{"formula": "ordered Mg₀.₂₅Cd₀.₂₅Zn₀.₅Se", "sg": "Pm", "xc": "PET-MAD-S 1.6+D3(BJ) (machine-learned potential)", "formation energy [eV/atom]": -0.96}
{"formula": "AlCu₂Ru", "sg": "F4̄3m", "xc": "DFT (PBE)", "formation energy [eV/atom]": -0.15}
{"formula": "GaAlNSb", "sg": "P3m1", "xc": "DFT (PBEsol)", "formation energy [eV/atom]": -0.15}
{"formula": "yttrium orthotantalate", "sg": "I4̄m2", "experimental value": "YTaO4 (M' monoclinic, P2/c): formation enthalpy -2067 kJ/mol (powder, 298 K, oxide melt solution calorimetry with literature oxide enthalpies)", "xc": "MACE-MPA-0 (machine-learned potential)", "formation energy [eV/atom]": -3.37}
{"formula": "MnFePtCo5", "sg": "Pmmm", "xc": "DFT (PBE)", "formation energy [eV/atom]": -0.01}
{"formula": "ditantalum pentoxide", "sg": "I4/mmm", "experimental value": "Ta2O5 (phase not stated): formation enthalpy -488.8 kcal/mol (298 K, combustion calorimetry)", "xc": "SevenNet-0 (machine-learned potential)", "formation energy [eV/atom]": -2.78}
{"formula": "Sn₂CaPbO₆", "sg": "P4/mmm", "xc": "rev-vdW-DF2", "remark": "doubtful: it includes the strain energy of another functional's geometry", "formation energy [eV/atom]": -1.91}
{"formula": "GaAlSe3", "sg": "C2/m", "xc": "DFT (r2SCAN)", "remark": "doubtful: it includes the strain energy of another functional's geometry", "formation energy [eV/atom]": -0.77}
{"formula": "MnNiAlSn", "sg": "F-43m", "xc": "AM05", "formation energy [eV/atom]": 0.14}
{"formula": "Ta2Mo3C5", "sg": "P-6m2", "xc": "vdW-DF-cx", "remark": "doubtful: it includes the strain energy of another functional's geometry", "formation energy [eV/atom]": -0.30}
{"formula": "SnGeSi₄O₁₂", "sg": "C2", "xc": "LAK", "remark": "doubtful: it includes the strain energy of another functional's geometry", "formation energy [eV/atom]": -2.61}
{"formula": "Mg3GaN", "sg": "Pm-3m", "xc": "RPBE", "formation energy [eV/atom]": -0.30}
{"formula": "AgCoFeCr", "sg": "F4̄3m", "xc": "DFT (r2SCAN)", "remark": "doubtful: it includes the strain energy of another functional's geometry", "formation energy [eV/atom]": 0.46}
{"formula": "Cs2HfPCl", "sg": "P-6m2", "xc": "DFT (r2SCAN)", "formation energy [eV/atom]": -0.90}
{"formula": "Ti₃NbGe₄", "sg": "Pmmm", "xc": "SCAN", "remark": "doubtful: it includes the strain energy of another functional's geometry", "formation energy [eV/atom]": -0.49}
{"formula": "Zn6SSe4Te", "sg": "P3m1", "xc": "PET-OMat-S (machine-learned potential)", "formation energy [eV/atom]": -0.66}